{"compound": "monoclinic Cs3AlO3 (110) surface", "space_group": "C2/m, no. 12", "method": "r2SCAN", "specific surface energy [J/m^2]": 0.25}
{"compound": "tetragonal LaCuSiO", "space_group": "P4/nmm, no. 129", "method": "a learned potential, on a structure that the potential relaxed and DFT didn't", "equilibrium volume V_0 from ML force field relaxation only (no DFT relaxation) [A^3/atom]": 17.37, "energy of formation ΔE_f from a machine-learned interatomic potential at the geometry optimized with that potential rather than DFT [eV atom⁻¹]": -1.674, "ML-potential decomposition energy (negative if stable, structure relaxed by the potential and not by DFT) [meV atom⁻¹]": 192}
{"compound": "rhombohedral potassium niobium oxide", "space_group": "R3m, no. 160", "method": "r2SCAN+rVV10", "ΔH_f [eV atom⁻¹]": -2.85, "experiment": "KNbO3 (orthorhombic perovskite, Amm2): formation enthalpy -1336 kJ/mol (powder, 298 K, oxide melt solution calorimetry with thermochemical cycle)"}
{"compound": "monoclinic scandium tantalate", "space_group": "P21/c, no. 14", "method": "r2SCAN", "density [g/cm^3]": 6.76, "decomposition energy (negative if stable) [meV atom⁻¹]": 27, "cohesive energy [eV atom⁻¹]": 7.35}
{"compound": "cubic CaTe2 (210) surface", "space_group": "Pa-3, no. 205", "method": "r2SCAN", "specific surface energy [J/m^2]": 0.44}
{"compound": "Ag2MgGeTe4", "space_group": "Pmn21", "system": "temperature: 900, bands: hse06, carriers: holes, doping: 19", "method": "phonons at Γ and the response to a field (r2SCAN)", "static dielectric constant used in AMSET": 10.8, "effective PO phonon energy ħω_PO [meV]": 23}
{"compound": "monoclinic Hg2Ni3O8", "space_group": "C2/m, no. 12", "system": "temperature: 300", "method": "derived from AMSET without the carriers' screening of phonons (r2SCAN's bands fitted to HSE06's, with spin-orbit coupling), and from the phonons' Boltzmann equation (r2SCAN+U)", "n-type zT_max at 900 K with κ_lat extrapolated from 300 K": 0.51}
{"compound": "trigonal Ag2MnTeO6", "space_group": "P-31c, no. 163", "method": "r2SCAN", "highest magnetic moment on any atom [μB]": 2.49, "spontaneous magnetization [T]": 0.00, "energy of the lowest non-ferromagnetic order relative to the ferromagnetic state [meV per magnetic atom]": -2}